## ordered Ge0.75Si0.25 (space group R3m)
DFT (PBE) results
remark: without LO-TO splitting
ω_max(Γ): 382 cm⁻¹

## Sr3Mg3N4 (strontium magnesium nitride) (space group P2/m)
DFT (PBE) results
lowest zone-center optical phonon frequency (negative if imaginary): 63.48 cm⁻¹

## rock salt NaCl (space group Fm-3m)
GW (G0W0@PBE) results
calculated minimum direct band gap: 8.118 eV
expt.: band gap 8.9 eV

## SrZn2Sb2 (strontium zinc antimonide) (space group P-3m1), +3% uniaxial strain parallel to [11-20]
r2SCAN meta-GGA results
cell length a: 4.521 Å
c-axis length: 7.679 Å
calculated density: 5.542 g/cm3
nearest-neighbor distance averaged over all atoms: 2.833 Å
minimum first-shell distance around Zn: 2.706 Å
longest Zn bond length in the first coordination shell: 2.781 Å
expt.: unstrained SrZn2Sb2 (P-3m1): a = 4.503, c = 7.721 Å (polycrystal)

## Ag3Bi2SbS6 (space group P-3m1)
r2SCAN meta-GGA results
average electron effective mass: 0.24 m_0

## PbSi3C2Ge2 (space group P3m1), on the lattice of SnSi3C2Ge2
GFN1-xTB (tight binding) results
mean density of states in a window of roughly ±0.4 eV centred on EF: 0.297 states/eV per atom

## HfNbO4 (hafnium niobium oxide) (space group P-4m2)
DFT (PBEsol) results
mean density of states in a window of roughly ±0.2 eV centred on EF: 0.647 states/eV per atom

## Ta2WMoSi8 (tantalum tungsten molybdenum silicide) (space group Cmm2)
PET-OMAD-S (machine-learned potential) results
formation energy per atom: -0.50 eV atom⁻¹

## MoO2 (molybdenum oxide), two-dimensional structure
PBE0@PBE results
calculated energy band gap: 2.39 eV

## Ga4TeSeS2, two-dimensional structure, under an in-plane biaxial strain of +1%
PBEsol+D3(BJ) results
calculated energy band gap: 1.36 eV

## CdZnGe2O6 (space group R3)
DFT (PBEsol) results
remark: doubtful
harmonic mean of the directional hole effective masses: 2.493 m_0

## CuAl intermetallic (space group Pm-3m)
DFT (PBE) results
formation energy per atom: -0.15 eV atom⁻¹
expt.: CuAl (C2/m): formation enthalpy -9.5 kcal/mol, or -0.206 eV/atom (298 K)

## HfIrSi2 (hafnium iridium silicide) (space group Pmma)
DFT (PBE) results
mean density of states in a window of roughly ±0.2 eV centred on EF: 0.545 states/eV per atom

## monoclinic ZrO2, +2% uniaxial strain parallel to [001]
SevenNet-0 (machine-learned potential) results
strain energy: 2.521 meV per atom
applied uniaxial stress (σ > 0 for tension): 3.396 GPa

## CSi3 (space group C2)
r2SCAN meta-GGA results
mean density of states in a window of roughly ±0.2 eV centred on EF: 0.239 states/eV per atom

## anti-Ruddlesden-Popper Ca4Sb2O (space group I4/mmm), at the lattice parameters of Ca4Bi2O
DFT (PBEsol) results
bulk modulus: 45 GPa

## CuInAsCl (space group I2_12_12_1), +2% (100) biaxial strain
DFT (PBEsol) results
atomic volume: 24.4 Å^3/atom

## Pd2Ge (palladium germanide) (space group P6_3/mmc), under 3 GPa pressure
revPBE results
mean density of states in a window of roughly ±0.2 eV centred on EF: 0.544 states/eV per atom

## YBiSbO4Br (space group I4/mmm), +1.5% biaxial strain in (001), no Poisson relaxation
PET-OMat-S (machine-learned potential) results
remark: without LO-TO splitting
ω_max(Γ): 522 cm⁻¹

## Pt2Ni2GeSi3 (space group Pm)
PET-OMat-S (machine-learned potential) results
bulk modulus: 160 GPa

## RbZn4As3 (rubidium zinc arsenide) (space group P4/mmm), -0.75% (001) biaxial strain
r2SCAN meta-GGA results
calculated energy band gap: 0.37 eV
expt.: unstrained RbZn4As3 (P4/mmm): band gap 0.58 eV (polycrystal, Arrhenius fit of intrinsic resistivity above 595 K)

## Hf4Sn2SiGeO16 (space group Pmmm), +0.5% uniaxial strain parallel to [010]
DFT (PBE) results
calculated minimum direct band gap: 1.891 eV

## Fe3Co5Pt8 (space group Amm2)
DFT (PBEsol) results
cell length a: 2.663 Å
b-axis length: 5.345 Å
c-axis length: 29.52 Å
calculated density: 15.99 g/cm3
nearest-neighbor distance averaged over all atoms: 2.632 Å

## ordered InSe0.75S0.25, two-dimensional structure
HSE06@PBE results
calculated energy band gap: 2.28 eV